Calculated properties

Compound  Space group  System  Method  Remark  Result  experimental value
Hg3SSeTe  P3m1  on the lattice of Cd3SSeTe  HSE  -  calculated band gap 0.00 eV  -
GeSb2Se4  R-3m  -  r2SCAN+rVV10  -  a 4.008 Å; lattice parameter c 38.77 Å; density 5.838 g/cc; mean nearest-neighbour distance 2.793 Å; min. Se–1NN distance 2.783 Å; maximum distance from Se to its first-shell neighbors 2.996 Å  -
Hf3Si2  P4/mbm  -  LDA  -  density of electronic states g(E) within roughly 0.2 eV on either side of the Fermi level 0.725 states/eV per atom  -
RbKSb2S4  No. 5  +1.6% (001) biaxial strain  r²SCAN  without LO-TO splitting  highest Γ-point phonon frequency 339 cm⁻¹  -
beta-TeO3  -  biaxially strained by -4.5% in the (11-20) plane, cell otherwise fixed  HSE  -  calculated smallest direct gap 3.665 eV  -
FeCoB2  No. 44  -  HSE  doubtful: a missing or small moment may come from starting with too little spin, or none  minimum optical phonon frequency ω_min at the Γ point (imaginary modes negative) 260.5 cm⁻¹  -
Sr3GeO5  P-43m  on the lattice of Ba3GeO5  TM  -  calculated smallest direct gap 1.954 eV  -
Ga2SeSTe  No. 9  -  HISS  -  minimum optical phonon frequency ω_min at the Γ point (imaginary modes negative) 49.26 cm⁻¹  -
TiSSe  No. 186  -  rVV10  -  calculated band gap 0.00 eV  -
NbNiSn  No. 216  under 3 GPa  HSE  -  calculated band gap 0.00 eV  -
BaAl2S4  I422  -  MACE-MPA-0+D3(BJ) (machine-learned potential)  -  heat of formation -1.59 eV atom⁻¹  -
NbSi2  No. 63  -  PET-OMat-S (machine-learned potential)  -  average volume per atom 15.1 Å³ per atom  NbSi2 (P6222): volume = 14.60 Å³/atom (diffraction)
Y2Ag2Se3S  No. 8  -  PET-OMAD-S (machine-learned potential)  -  incompressibility 47 GPa  -
hexagonal InGaO3  -  +0.8% (11-20) biaxial strain  PET-OMat-S (machine-learned potential)  -  strain energy Es 1.220 meV/atom; mean in-plane stress σ∥ (positive = tensile) 2.020 GPa  -
ZrTi2S5Se  Cm  on the lattice of ZrSn2S5Se  rVV10  without LO-TO splitting  highest Γ-point phonon frequency 321 cm⁻¹  -
Ti2W3  R-3m  -  LDA  -  calculated band gap 0.00 eV  -